DFT results

crystal  space group  system  theory  remark  result  experimental value
Al2PAs  R3m  +0.75% biaxial strain in the (11-20) plane  PBEsol  without LO-TO splitting  highest Γ-point phonon frequency 409 cm⁻¹  -
YLuSc2O6  P-6m2  on the lattice of LaYSc2O6  PBE  -  avg. NN distance r_NN 2.154 Å; mean bond length between the Lu site and its 6 nearest neighbours 2.333 Å  -
orthorhombic In2Sb2Se3Te3  Imm2, no. 44  -  r²SCAN  doubtful  electronic DOS in a window of about ±0.2 eV centered on the Fermi energy 0.350 states/eV per atom  -
cubic GaCuK2Cl6  Fm-3m, no. 225  -  PBE  doubtful  electronic DOS in a window of about ±0.2 eV centered on the Fermi energy 0.084 states/eV per atom  -
rhombohedral MnCdSSe  R3m, no. 160  -  AM05  not the ground state  computed bandgap energy 0.00 eV  -
full-Heusler FeCo2Ge  -  -  r²SCAN  -  magnetization M 1.50 μB per atom  net moment 1.44 μB/atom
rhombohedral Ga2InYO6  R3, no. 146  -  PBE  -  calculated density 6.090 g cm⁻³; avg. NN distance r_NN 2.025 Å; unit-cell parameter a 5.349 Å; cell parameter along the c axis 14.50 Å; mean bond length between the Y site and its 6 nearest neighbours 2.289 Å  -
wurtzite InN  P63mc  -  HSE06  -  computed bandgap energy 0.73 eV  band gap 0.7 eV (300 K, direct)
CdSiN2  R3m  -  PBE  -  E_form -0.07 eV/atom  -
hexagonal SbVSe4  P-6m2, no. 187  biaxially strained by -2% in the (0001) plane  PBE+D3(BJ)  -  atomic volume 21.6 A^3/atom  -
monoclinic Sn2GeSiO8  Pm, no. 6  biaxially strained by -0.75% in the (001) plane  PBEsol  -  unit-cell parameter a 4.469 Å; b 2.993 Å; cell parameter along the c axis 9.249 Å; calculated density 6.257 g cm⁻³; avg. NN distance r_NN 1.899 Å; distance from oxygen to the closest atom in its first coordination shell 1.761 Å  -
stannite-type InZn2CuSe4  -  under 1.5 GPa  PET-MAD-S 1.6+D3(BJ) (machine-learned potential)  without LO-TO splitting  highest Γ-point phonon frequency 230 cm⁻¹  -